DFT results

When Sb<sub>2</sub>SeO<sub>6</sub> (Ccce) is calculated with r2SCAN, the lowest photon energy hν with α ≥ 10 μm⁻¹ is 3.219 eV, the spectral reflectance at 589 nm is 19.86 %, the index of refraction at 589 nm is 2.608, the imaginary part of the refractive index at 589 nm is 0.002, the index of refraction at 193 nm is 2.157 and the imaginary part of the refractive index at 193 nm is 1.755.
We ran r2SCAN on intermetallic Cd<sub>2</sub>LuPt (Cmcm) and found that its enthalpy of formation is -0.7 eV/atom.
We ran PBEsol on lanthanum sesquitelluride (Fddd) and found that its ρ is 5.508 g cm⁻³, its mean nearest-neighbor separation is 3.184 angstrom, its cell length a is 9.172 angstrom, its lattice parameter b is 12.77 angstrom, its unit cell dimension c is 27.20 angstrom and its average distance from the La site to its 6 nearest neighbors is 3.191 angstrom. As measured, La2Te3 (Th3P4-defect structure, I-43d) has a density of 6.6 g/cm³.
When iron cobalt germanide (Fe<sub>2</sub>CoGe) (F-43m) (under uniaxial strain of +2% in the [001] direction) is calculated with rMS-RPBEl, the total magnetic moment per atom is 1.3 μ_B/atom. As measured, unstrained Fe2CoGe (F-43m) has a saturation moment per atom of 1.35 μB (polycrystal, 5 K, SQUID magnetometry at 5 T).
We ran PBEsol on Na2SeO4 (Cmcm) (-0.75% uniaxial strain along [010]) and found that its cell volume per atom is 14 Å³/atom. Measurements on unstrained Na2SeO4 (Fddd) find a volume of 13.94 Å³/atom (diffraction).
When AgHF2 (P63/mmc) (+2.4% biaxial strain in the (0001) plane) is calculated with WC, the m<sub>h</sub>* (harmonic average over directions) is 4.628 mₑ.
When ordered chalcopyrite zinc tin diphosphide (+2% isotropic strain within the (110) plane) is calculated with PBEsol+D3, the strain energy is 8.739 meV per atom and the average of the two in-plane principal stresses (tension taken as positive) is 3.061 GPa.
When potassium gold arsenide (K<sub>5</sub>AuAs<sub>2</sub>) (R-3m) is calculated with MACE-MPA-0 (machine-learned potential), the isotropic shear modulus μ (Hill approximation) is 6.95 GPa, the E<sub>Hill</sub> is 18.46 GPa, the elastic constant C<sub>11</sub> is 31.20 GPa, the elastic constant C<sub>12</sub> is 15.94 GPa, the elastic constant C<sub>13</sub> is 6.10 GPa and the elastic constant C<sub>33</sub> is 41.66 GPa.